DFT results

rhombohedral Al3YO6 (R3, #146), -1.2% [0001] uniaxial strain by HSE06@PBE → calculated VBM–CBM gap 7.01 eV
tetragonal ZnK3H5 (I4/mcm, #140), (001) in-plane biaxial strain of -1.5% by PBEsol → calculated VBM–CBM gap 3.51 eV
ScGaInAlO6 (Cm) by TASK → calculated VBM–CBM gap 4.77 eV
Cu6S5Te (P3m1) by revPBE → calculated VBM–CBM gap 0.00 eV
rhombohedral Ga2In3AsSb4 (R3m, #160) by vdW-DF-cx → calculated VBM–CBM gap 0.00 eV
orthorhombic NbTa2C3 (Amm2, #38), at the lattice parameters of Ta2NbN3 by PBEsol → calculated VBM–CBM gap 0.00 eV
trigonal Al5GaP3As3 (P3m1, #156), (0001) in-plane biaxial strain of +2% by r²SCAN+rVV10 → calculated VBM–CBM gap 1.62 eV
Ge3Sn (P-4m2), +2% biaxial strain in the (100) plane by LDA → calculated VBM–CBM gap 0.00 eV
tetragonal TiO2 (titanium dioxide) (P4_2/nmc, #137) by HSE06 → calculated VBM–CBM gap 3.97 eV [observed: TiO2 (phase not stated): band gap 3.0 eV (bulk)]
Hg3Zn3STe5 (P3m1) by HSE06 → calculated VBM–CBM gap 0.48 eV
tetragonal ordered Hf0.5Zr0.5O2 (P-4m2, #115), (110) in-plane biaxial strain of -1.6% by PBE0@PBE → calculated VBM–CBM gap 6.88 eV
CsPd2F5 (Imma), +0.75% biaxial strain in the (001) plane by PBE → calculated VBM–CBM gap 0.00 eV
orthorhombic Ti2MgBaO6 (Pmm2, #25) by HSEsol → calculated VBM–CBM gap 4.21 eV
cubic ZrPbCa2O6 (Fm-3m, #225) by GW (G₀W₀@PBE) → calculated VBM–CBM gap 4.00 eV
K2Hg3Sn2S8 (C2) by r²SCAN+D3(BJ) → calculated VBM–CBM gap 1.60 eV [observed: band gap 2.5 eV (β, monoclinic)]
rhombohedral Al4YN5 (R-3m, #166) by PBEsol → calculated VBM–CBM gap 0.31 eV
monoclinic Pb4MgS3Se2 (Cm, #8), +3% [001]/[010] shear strain by PBE → calculated VBM–CBM gap 0.65 eV
orthorhombic AlGaInP3 (Imm2, #44), (001) in-plane biaxial strain of +3% by PBEsol → calculated VBM–CBM gap 1.19 eV
orthorhombic ReTe2 (rhenium ditelluride) (Pnma, #62) by r2SCAN → calculated VBM–CBM gap 0.00 eV
BaSr2O3 (P-3m1), -3% uniaxial strain along [0001] by PBEsol → calculated VBM–CBM gap 2.62 eV
tetragonal GeZrO4 (P-4m2, #115), at the lattice parameters of HfZrO4 by PBEsol → calculated VBM–CBM gap 0.27 eV
NiCaSi2O6 clinopyroxene, +2% uniaxial deformation along [001], cell otherwise fixed by PBE+U → calculated VBM–CBM gap 4.35 eV
ZrSSe (P3m1) by HSE06 → calculated VBM–CBM gap 1.07 eV [observed: ZrSSe (alloy, P-3m1): band gap 1.32 eV (optical absorption)]
monoclinic Ga3NPAs (Cm, #8), under biaxial strain of +1% in the (001) plane, other dimensions fixed by PBEsol → calculated VBM–CBM gap 0.00 eV